Computed values

* Ti<sub>6</sub>Ni<sub>16</sub>Ge<sub>7</sub> (Fm-3m, cubic): DFT (PBEsol) formation energy -0.55 eV per atom
* BaNCSCl (P21/m): DFT (PBEsol) formation energy -1.14 eV per atom
* Zr<sub>2</sub>SnMoTe<sub>8</sub> (P2/m, monoclinic): rVV10 (remark: not the ground state) formation energy -0.42 eV per atom
* ordered Sn<sub>0.5</sub>Ge<sub>0.5</sub>S<sub>0.5</sub>Te<sub>0.5</sub> (R3m, rhombohedral): PET-MAD-S 1.6 (machine-learned potential) (remark: doubtful: it relaxed to a cell whose proportions differ from the given one's by over 8%) formation energy -0.22 eV per atom
* ordered Ta<sub>0.5</sub>Nb<sub>0.5</sub>Ti<sub>3</sub>Si<sub>4</sub> (Fmmm, orthorhombic): DFT (PBE) formation energy -0.47 eV per atom
* B2 CoAl (Pm-3m): DFT (PBE) (remark: doubtful: it includes the strain energy of another functional's geometry) formation energy -0.52 eV per atom [experiment: formation enthalpy = -108 kJ/mol (give or take 0.03, by calorimetry, though another measurement gave -0.694 eV)]
* GeBi<sub>2</sub>Te<sub>4</sub> (R-3m, rhombohedral): MACE-MPA-0 (machine-learned potential) (remark: doubtful: it includes the strain energy of another functional's geometry) formation energy -0.23 eV per atom [experiment: formation enthalpy = -149.8 kJ/mol, or -0.2218 eV/atom (298 K, EMF)]
* In4Ga4P2Sb3As3 (C2): PBEsol+D3(BJ) (remark: doubtful: it includes the strain energy of another functional's geometry) formation energy -0.08 eV per atom
* ordered AlP<sub>0.75</sub>As<sub>0.25</sub> (I2<sub>1</sub>2<sub>1</sub>2<sub>1</sub>, orthorhombic): PBE+rVV10L (remark: doubtful: it includes the strain energy of another functional's geometry) formation energy -0.57 eV per atom
* Fe2P-type Pd<sub>2</sub>Ge: PET-OMAD-S (machine-learned potential) formation energy -0.59 eV per atom
* aluminium tantalate (AlTaO<sub>4</sub>) (C2/c, monoclinic): revTPSS (remark: doubtful: it includes the strain energy of another functional's geometry) formation energy -2.88 eV per atom
* zirconium mononitride (ZrN) (P6<sub>3</sub>/mmc, hexagonal): DFT (PBE) formation energy -1.76 eV per atom [experiment: ZrN (rock-salt, Fm-3m): formation enthalpy = -88 kcal/mol (298 K)]